First-principles data

PBE+SOC gives SnCuAg$_{2}$ (Pmn2$_{1}$, #31) (at p = 12 GPa) a mean density of states in a window of roughly ±0.2 eV centred on E$_{F}$ of 0.232 states/eV per atom.
DFT-PBEsol gives TiNiAl2 (Pmc21) a cell parameter a of 4.315 angstrom, a unit-cell edge length b of 5.444 angstrom, a lattice parameter c of 4.791 angstrom, a ρ of 4.737 g/cm³, an avg. NN distance r$_{NN}$ of 2.621 angstrom and a shortest center-to-vertex distance in the Al coordination polyhedron of 2.587 angstrom.
DFT (LDA) predicts that NiPtFeMn (Pmmm, #47) (+3% uniaxial deformation along [001]) has a mean density of states in a window of roughly ±0.4 eV centred on E$_{F}$ of 0.975 states/eV per atom and a maximum local spin moment of 3.056 Bohr magnetons.
DFT-PBEsol gives ordered Mg$_{0.5}$Zn$_{0.5}$O (R3m, #160) (at p = 2 GPa) a static dielectric constant of 7.4.
PET-OMAD-S (machine-learned potential) predicts that NbTaCN (P4/mmm, #123) (+4.5% uniaxial deformation along [001]) has an E$_{strain}$ of 31.68 meV per atom and a uniaxial stress (+ tensile, − compressive) of 19.18 GPa.
DFT-r2SCAN predicts that BiInIr (F$\bar{4}$3m, #216) has a ρ of 12.34 g/cm³, an avg. NN distance r$_{NN}$ of 2.826 angstrom, a cell parameter a of 6.525 angstrom and an average Bi-site bond length (4 nearest neighbors) of 2.826 angstrom.
PBE+D3(BJ) predicts that monazite-type BiPO$_{4}$ (P2$_{1}$/c, #14) (remark: doubtful: it includes the strain energy of another functional's geometry) has a formation energy from the elements of -2.02 eV/atom. As measured, it has a formation enthalpy of -1173 kJ/mol, or -2.026 eV/atom (monoclinic).
PET-OMAD-S (machine-learned potential) gives delta-TiH$_{2}$ (Fm$\bar{3}$m, #225) a wavenumber of the lowest-lying optical phonon at the Brillouin zone centre (negative if imaginary) of 1183 cm^-1.
DFT-PBEsol predicts that Mo$_{3}$TiN$_{2}$ (Imm2, #44) (+2% biaxial strain parallel to (001)) has a mean density of states in a window of roughly ±0.2 eV centred on E$_{F}$ of 0.436 states/eV per atom.
AM05+U predicts that CuO (P42/mmc) has a cell volume per atom of 10.4 Å^3/atom. Measurements on CuO (C2/c) find a volume of 10.13 Å³/atom (diffraction).
r2SCAN+rVV10 gives ScPb2SbO6 (P4/mmm) (+3.6% biaxial strain in the (100) plane) a CBM effective mass of 0.31 m_0.
PET-OMat-S (machine-learned potential) predicts that NbTaHfC$_{3}$ (P$\bar{3}$m1, #164) (P$\bar{3}$m1 site ordering, fraction of unlike pairs = 0%) has a formation energy from the elements of -0.74 eV/atom.